First-principles data

- CsCuO (Cmcm): PBE+U+D3 volume 26.5 Å^3/atom; vs lab value: volume 25.60 Å³/atom (diffraction)
- NbTi$_{2}$Al$_{6}$ (C222): MACE-MPA-0 (machine-learned potential) formation enthalpy -0.23 eV atom⁻¹
- Cu3Au-type VIr$_{3}$: DFT-PBEsol elastic stiffness constant C$_{44}$ 290.1 GPa, Voigt-Reuss-Hill Poisson ratio ν$_{VRH}$ 0.228, polycrystalline longitudinal sound velocity 5.924 km s⁻¹, transverse sound velocity v$_{t}$ of the polycrystalline aggregate 3.515 km s⁻¹, elastic Debye temperature θ$_{D}$ 484.9 K
- α-AgAlO$_{2}$: DFT-r2SCAN (remark: without LO-TO splitting) highest phonon wavenumber at q = 0 (without LO–TO splitting) 630 cm^-1; vs lab value: highest zone-centre phonon 711 cm⁻¹ (3-layer polytype, powder, Raman)
- B-phase VO$_{2}$, -0.8% equibiaxial strain in (001): PET-OMat-S (machine-learned potential) volume 11.9 Å^3/atom; vs lab value: unstrained VO2 (C2/m): volume 11.42 Å³/atom (diffraction)
- V$_{3}$MoO$_{6}$ (R3), +2.4% equibiaxial strain in (0001): DFT (LDA) (remark: doubtful: the result may owe much to the strain of another method's geometry) D(E) averaged from about 0.2 eV below to about 0.2 eV above E$_{F}$ 0.755 states/eV per atom, electron spin polarization in an energy window around E$_{F}$ 58.14 %, largest single-site spin moment (m$_{max}$) 1.046 μB
- HfSiO4 (P2), -0.75% uniaxial strain along [010]: DFT-r2SCAN volume 18.4 Å^3/atom; vs lab value: unstrained HfSiO4 (I41/amd): volume 10.73 Å³/atom (diffraction)
- Mo$_{2}$Ru$_{3}$Co (Cm): DFT-PBE shortest Co nearest-neighbour distance 2.615 Å, distance from Co to its farthest first-shell neighbor 2.744 Å
- Pb$_{2}$BiPO$_{6}$ (P4/mmm), in the unit cell of Pb$_{2}$BiVO$_{6}$: DFT-PBEsol average nearest-neighbor distance 2.070 Å, average P-site bond length (2 nearest neighbors) 1.621 Å
- PtAg3 (Pm-3m), +1.5% biaxial strain in the (001) plane: DFT-PBEsol softest optical mode frequency at q = 0 (negative if unstable) 107.3 cm^-1
- ScSb$_{3}$Se$_{2}$Te$_{4}$ (R3m): PBE+D3(BJ) formation enthalpy -0.42 eV atom⁻¹
- Si$_{7}$C$_{4}$Ge$_{3}$ (Cm): vdW-DF-cx (remark: doubtful: it includes the strain energy of another functional's geometry) formation enthalpy 0.17 eV atom⁻¹
- KLiH₂Se₂ (P4̄m2): DFT-PBEsol theoretical density 2.633 g/cm³, average nearest-neighbor distance 2.010 Å, lattice parameter along the a axis 5.735 Å, length of lattice vector c 3.950 Å, average first-shell bond length around the Se site 1.488 Å
- AgMg2GaSe4 (Pmn21), +1.2% biaxial strain in the (010) plane: DFT-PBEsol m$_{e}$* 0.13 m_0
- CoFe (Imma), +1.6% biaxial strain in the (001) plane: DFT-PBEsol volume 11.1 Å^3/atom; vs lab value: unstrained CoFe (Pm-3m): volume 11.66 Å³/atom (diffraction)
- NaCl-type CsF: DFT-PBEsol calculated E$_{g}$ (direct) 5.638 eV
- Sn4S2SeTe (Pm), -1% biaxial strain in the (001) plane: rev-vdW-DF2 (remark: doubtful: the gap is so narrow that the bands may be inverted) m$_{e}$* 0.24 m_0
- SiSn (P6$_{3}$mc): SevenNet-l3i5 (machine-learned potential) arithmetic mean of the Voigt and Reuss shear moduli 26.45 GPa, VRH Young's modulus 67.47 GPa, structural energy difference relative to the Pmma form 41.12 meV per atom, Voigt-Reuss-Hill Poisson ratio ν$_{VRH}$ 0.275, Vickers hardness (empirical model) 3.995 GPa, polycrystalline longitudinal sound velocity 4.445 km s⁻¹
- InCl, sheet: PW91 electron affinity χ 2.41 eV
- Ga3NAs2 (P3m1): DFT-PBEsol volume 18.8 Å^3/atom
- KLaHf$_{2}$O$_{6}$ (Amm2): MACE-MPA-0 (machine-learned potential) softest optical mode frequency at q = 0 (negative if unstable) -30.87 cm^-1
- Na$_{2}$CrFeF$_{6}$ (C2/m): HSE03 largest single-site spin moment (m$_{max}$) 3.556 μB
- Cu$_{2}$MnSn (Ama2), +1% strain applied along the [100] axis: PET-OMat-S (machine-learned potential) (remark: not the ground state) volume 14.9 Å^3/atom; vs lab value: unstrained Cu2MnSn (Fm-3m): volume 14.72 Å³/atom (diffraction)
- tetragonal WO$_{3}$ (P4/ncc), +3% biaxial strain in (100), no Poisson relaxation: DFT-PBE (remark: doubtful) m$_{e}$* 0.26 m_0; vs lab value: unstrained WO3 (P21/c): electron mass 0.9 m_e (298 K, approximate value)
- beta-cristobalite SiO$_{2}$ (Fd-3m), pressure: 4.5 GPa: DFT-PBE (remark: doubtful) directionally averaged hole effective mass (harmonic mean) 1.555 m_0
- InTe, nanosheet: RPBE ionization potential 4.91 eV
- Pt$_{2}$VSi (P2$_{1}$/m): PET-OMat-S (machine-learned potential) (remark: without LO-TO splitting) highest phonon wavenumber at q = 0 (without LO–TO splitting) 390 cm^-1
- HfZrVTe6 (P3m1): optB88-vdW net magnetization 0.14 Bohr magnetons per atom
- half-Heusler MnPtSb: DFT-PBEsol net magnetization 1.34 Bohr magnetons per atom; vs lab value: saturation moment per atom 1.38 μB (C1b, 0 K, slowly cooled from 850 C, ordered)
- NbTi$_{3}$C$_{4}$ (Pmmm), +2.4% equibiaxial strain in (001): PET-OMAD-S (machine-learned potential) energy relative to the unstrained structure 17.48 meV per atom, average in-plane stress (tensile positive) 11.21 GPa
- Ga$_{6}$Al$_{2}$TeSe$_{7}$ (P3m1), +1% equibiaxial strain in (10-10): r2SCAN+D3(BJ) directionally averaged hole effective mass (harmonic mean) 0.280 m_0, energy relative to the unstrained structure 0.874 meV per atom, average in-plane stress (tensile positive) 0.665 GPa
- Hf$_{2}$Zr$_{2}$TiN$_{5}$ (I4mm): PET-OMAD-S (machine-learned potential) softest optical mode frequency at q = 0 (negative if unstable) 94.02 cm^-1